First-principles data

strontium iodate (space group P-3) | r2SCAN+rVV10 | cell volume per atom: 15.9 Å³/atom [lab value: Sr(IO3)2 (P-1): volume 16.06 Å³/atom (296 K, diffraction)]
MnP-type NiSi (space group Pnma) | r2SCAN meta-GGA | cell volume per atom: 11.9 Å³/atom [lab value: volume 12.15 Å³/atom (diffraction)]
TlThI (space group P4/nmm) | r2SCAN+rVV10 | cell volume per atom: 30.7 Å³/atom
TaPt2 (space group Immm) | r2SCAN meta-GGA | cell volume per atom: 15.8 Å³/atom [lab value: TaPt2 (Cmcm): volume 15.90 Å³/atom (diffraction)]
ErSc3O6 (space group Ia-3) | r2SCAN meta-GGA | cell volume per atom: 12.5 Å³/atom
Sc2PtGa3 (space group P3m1) | r2SCAN meta-GGA | cell volume per atom: 17.9 Å³/atom
L21 Rh2TiSn | r2SCAN meta-GGA | cell volume per atom: 15.7 Å³/atom
half-Heusler LuAuSn | BEEF-vdW | cell volume per atom: 25.2 Å³/atom [lab value: volume 23.58 Å³/atom (diffraction)]
(HF)3(NF3) (space group P1) | HSE06+D3 | cell volume per atom: 14.2 Å³/atom
MgZnTh2N4 (space group Pmc2_1) | DFT-LDA | cell volume per atom: 13.2 Å³/atom
RhSbS (space group P213) | r2SCAN+rVV10 | cell volume per atom: 18.4 Å³/atom
RaCu2 (space group P6/mmm) | r2SCAN meta-GGA | cell volume per atom: 26.0 Å³/atom
KCdF3 (space group R-3c) | vdW-DF3-opt2 | cell volume per atom: 16.4 Å³/atom [lab value: KCdF3 (Pnma): volume 16.13 Å³/atom (diffraction)]
Yb4MgRh6Sb6 (space group Im-3m) | r2SCAN meta-GGA | cell volume per atom: 20.5 Å³/atom
Ba2PbZrO6 (space group P4/mbm) | r2SCAN meta-GGA | cell volume per atom: 15.2 Å³/atom
NbSe (space group P-6m2) | r2SCAN+rVV10 | cell volume per atom: 17.7 Å³/atom